Computed values

According to PBEsol+D3(BJ), In2Ga6Se5S3 [P3m1] (+1.6% uniaxial strain along [11-20], other dimensions held) has a calculated smallest direct gap of 0.534 eV. According to DFT (PBE), CdZn$_3$Te$_4$ [Amm2] (+0.8% uniaxial strain along [001]) has a longest distance from Zn to its first shell of neighbours of 2.716 Å and a mean transverse strain of -0.285 %. At the SevenNet-l3i5 (machine-learned potential) level, NaBiZr$_2$O$_6$ [P4/mmm] shows a volume of 14.3 Å³/atom. According to GW (G0W0 from PBE), MgZnO$_2$ [R-3m] (-3% uniaxial strain along [0001], other dimensions held) has a calculated smallest direct gap of 5.229 eV. In experiments on MgZnO2 (alloy, P63mc), the band gap is 4.5 eV (film). At the PET-OMAD-S (machine-learned potential) level, AlB2-type HfB2 [P6/mmm] (at 4 GPa) (remark: without LO-TO splitting) shows a highest zone-center phonon of 782 cm-1. According to PBE+D3(BJ), InGaSe$_2$ [P6$_3$mc] (-0.5% biaxial strain in the (0001) plane) has a volume of 26.6 Å³/atom. According to DFT (r2SCAN), Pt$_3$Zn$_3$Sn$_2$ [P-6m2] has a density of states within about 0.2 eV of the Fermi level of 0.320 states/eV per atom. At the DFT (r2SCAN) level, YCd$_4$AsO$_4$ [P4/mmm] shows a shear modulus (Hill average) of 38.30 GPa, a Young's modulus (Hill average) of 101.4 GPa, an elastic constant C11 of 162.6 GPa, an elastic constant C12 of 93.34 GPa and an elastic constant C13 of 54.39 GPa.